Hf4CN2 [P1], P1 order with 75% unlike pairs by GGA-PBEsol -> formation energy from the elements -1.38 eV per atom
Mg3Be3Se5Te [P3m1] by HSE06 hybrid DFT -> formation energy from the elements -1.03 eV per atom
L21 AlCo2Ti by RPA@PBEsol (remark: doubtful: it includes the strain energy of another functional's geometry) -> formation energy from the elements -0.55 eV per atom; vs measured: formation enthalpy -220 kJ/mol (powder, 298 K, high-temperature direct synthesis calorimetry)
K2SiAs2 [Ibam] by PBEsol+D3 (remark: doubtful: it includes the strain energy of another functional's geometry) -> formation energy from the elements -0.45 eV per atom
PtRuCa2O6 [C2/m] by GGA-PBEsol -> formation energy from the elements -1.80 eV per atom
C16H11ITe [P1] by PBEsol+D3(BJ) (remark: doubtful: it includes the strain energy of another functional's geometry) -> formation energy from the elements 0.09 eV per atom
PdPbBN [P4/nmm] by r2SCAN meta-GGA -> formation energy from the elements -0.09 eV per atom
CrRbSe2 [R-3m] by GGA-PBEsol -> formation energy from the elements -0.76 eV per atom
PtCo3Fe [P2_1/m] by r2SCAN+rVV10 (remark: doubtful: it includes the strain energy of another functional's geometry) -> formation energy from the elements -0.08 eV per atom
NiCu2Mn2O6 [R3] by AM05 (remark: doubtful: it includes the strain energy of another functional's geometry) -> formation energy from the elements -1.12 eV per atom
Zn4SnSe2Te3 [R3m] by GGA-PBEsol -> formation energy from the elements -0.27 eV per atom
SnAsS3 [R-3] by r2SCAN-L (remark: doubtful: it includes the strain energy of another functional's geometry) -> formation energy from the elements -0.17 eV per atom
ordered Ba0.5Sr0.5BF5 [Imm2] by PET-MAD-S 1.6+D3(BJ) (machine-learned potential) -> formation energy from the elements -3.66 eV per atom
CaFe2O4-type Gd2BaO4 by PBE+U -> formation energy from the elements -3.61 eV per atom
Al3Ru4Nb [Cmmm] by PET-MAD-S 1.6 (machine-learned potential) -> formation energy from the elements -0.72 eV per atom
ordered Mg0.5Hg0.5S [Cm] by GGA-PBEsol -> formation energy from the elements -0.79 eV per atom